Simulation summary

According to DFT-r2SCAN, tiemannite (HgSe) (lattice parameters set to CdSe values) (remark: without LO-TO splitting) has a top optical phonon of 124 cm-1. In the lab, unstrained HgSe (F-43m) shows a highest zone-centre phonon of 132 cm⁻¹ (far-infrared reflectivity).
According to PBEsol+DMFT, cubic MnRhCoSi (#216) (biaxially strained by -3% in the (001) plane) has a theoretical band gap of 0.00 eV.
At the DFT-HSE06 level, Pb5GeO8 (P-1) (-1% biaxial strain in the (001) plane) shows a theoretical band gap of 3.34 eV.
At the DFT-PBEsol level, rhombohedral Rh3Al3Si (#166) shows a density of states within about 0.2 eV of the Fermi level of 0.525 states/eV per atom, a shear modulus (Hill average) of 68.50 GPa, a Young's modulus (Hill average) of 182.9 GPa, an elastic constant C11 of 306.3 GPa, an elastic constant C12 of 146.8 GPa and an elastic constant C13 of 112.4 GPa.
At the DFT-PBEsol level, trigonal Ta2Ti3C2N3 (#156) shows a density of states within about 0.2 eV of the Fermi level of 0.790 states/eV per atom.
According to DFT-r2SCAN, tetragonal In4GaN5 (#82) (biaxially strained by +1.2% in the (001) plane) has a lattice constant a of 7.826 Å, a lattice constant c of 4.825 Å, a density of 6.732 g/cm³, a mean distance to the nearest neighbour of 2.063 Å, a shortest distance from N to its first shell of neighbours of 1.970 Å and a longest distance from N to its first shell of neighbours of 2.174 Å.
According to DFT-HSE06, rhombohedral CdHg2Zn2S5 (#160) (P = 8 GPa) has a theoretical smallest direct gap of 1.403 eV and a hole mass (harmonic mean over directions) of 0.404 m_e.
According to PET-OMat-S (machine-learned potential), CaLuSi2 (Amm2) has an energy of formation of -0.60 eV/atom.
According to r2SCAN+D3(BJ), triclinic C14H22CuN4 (#2) (P = 0.5 GPa) (remark: without LO-TO splitting) has a top optical phonon of 3531 cm-1.
According to DFT-r2SCAN, orthorhombic Ti3VRu2Si4 (#38) has a net moment of 0.11 μB/atom.
According to vdW-DF2, triclinic BiSb3P4S4 (#1) has an energy of formation of -0.13 eV/atom.
According to PBE0, 3C-SiC (F-43m) (+2% biaxial strain in the (111) plane) has a theoretical smallest direct gap of 6.341 eV. In experiments on unstrained SiC (cubic, F-43m), the smallest direct gap is 6.0 eV (300 K).